Calculated properties

With DFT-r2SCAN, we obtain for ZrNa2Se3 in No. 12 a formation energy from the elements of -1.55 eV atom⁻¹.
Calculations on KOCN in No. 160 (start: r²SCAN) with G₀W₀@r²SCAN yield a minimum direct gap from r²SCAN-based G₀W₀ of 8.38 eV and an Eg,dir − Eg (G0W0 on r2SCAN) of 0.25 eV.
Calculations on C14 Al2Zr with the RPA on formation and cohesion (on PBEsol's orbitals) yield an atomisation energy per atom within the random phase approximation (RPA) of 4.70 eV atom⁻¹.
Calculations on Mo2ScN4 in No. 58 with DFT-r2SCAN yield a formation energy from the elements of -1.02 eV atom⁻¹.
Calculations on IrRhTi6 in No. 10 (NSP calculation) with DFT-PBE yield a mass density of 7.63 g cm⁻³, an E_coh of 6.09 eV atom⁻¹ and a DOS at EF of 1.42 per eV per atom.
Calculations on Rb3NiO6 in No. 2 with r²SCAN+U yield a maximum atomic magnetic moment μ_max of 0.78 Bohr magnetons, a Js of 0.06 T and a ferromagnetic stabilization energy relative to the lowest competing magnetic order of -5 meV per magnetic atom.
With DFT-HSE06, we obtain for HoSeF in No. 129 (remark: 4f levels left out) a calculated direct gap Eg^dir of 1.78 eV.
Calculations on Cs4Sb2O5 in Cm with r²SCAN+rVV10 yield a mass density of 4.90 g cm⁻³, an energy above the lowest-energy combination of other phases of 3 meV atom⁻¹ and an E_coh of 3.78 eV atom⁻¹.
Calculations on Rb2SbBrCl4 in No. 1 with a fit to the RPA's screening (on r²SCAN's bands) yield a reciprocal screening length of 1.21 Å⁻¹.
Calculations on Be3FeMn2 in No. 166 with DFT-r2SCAN yield a maximum atomic magnetic moment μ_max of 3.33 Bohr magnetons, a Js of 0.00 T, an abs((N_↑ − N_↓)/(N_↑ + N_↓)) at EF of 0.0 % and a ferromagnetic stabilization energy relative to the lowest competing magnetic order of -73 meV per magnetic atom.
With r²SCAN+U, we obtain for FeCa3SrO5 in No. 10 a mass density of 4.15 g cm⁻³ and an energy above the lowest-energy combination of other phases of 95 meV atom⁻¹.
With DFT-r2SCAN, we obtain for Cd3Li2NaP3 in No. 119 a total magnetic moment per atom of 0.00 μB per atom.
With DFT-r2SCAN, we obtain for La9Co2N9 in I4/mmm a formation energy from the elements of -1.34 eV atom⁻¹.
With r²SCANh, we obtain for MnAl2Te4 in I-42m a volume per atom of 32.1 Å3/atom.
Calculations on Mn2O3 in R-3 with r²SCAN+rVV10 yield a total magnetic moment per atom of 0.00 μB per atom.
With r²SCAN+D4, we obtain for Si3N2H3Cl7 in No. 8 a total magnetic moment per atom of 0.00 μB per atom.
With r²SCAN+rVV10, we obtain for Li2CsAsS4 in No. 121 a total magnetic moment per atom of 0.00 μB per atom.
Calculations on PbIrLi in No. 62 with DFT-r2SCAN yield a shear modulus G of 27 GPa and a Young's modulus of elasticity of 70 GPa.
Calculations on Cu2GdTlF8 in No. 97 with DFT-r2SCAN yield a formation energy from the elements of -2.69 eV atom⁻¹.
With B3LYP, we obtain for double perovskite MnNiLa2O6 in No. 14 a calculated energy gap of 3.20 eV. As measured, MnNiLa2O6 (P21/c) has a band gap of 1.4 eV.
Calculations on PtK2H2 in No. 139 with DFT-r2SCAN yield a volume per atom of 20.4 Å3/atom.
Calculations on TiNpUO6 in No. 7 with DFT-r2SCAN yield an average voltage vs. Li down to 0.05 V of 0.32 V, a specific capacity Q for Li at potentials ≥ 0.05 V of 505 mAh/g and a relative volume change upon reaction with lithium down to 0.05 V of 72 %.
Calculations on B2H6 in C2/m with r²SCAN+D4 yield a volume per atom of 9.2 Å3/atom. Experimentally, B2H6 (P21/c) has a volume of 9.92 Å³/atom (diffraction).
With DD-r²SCANH, we obtain for MgLi2S2 in No. 186 an energy by which the lowest direct gap exceeds the band gap with the DD-r2SCANH functional of 0.00 eV.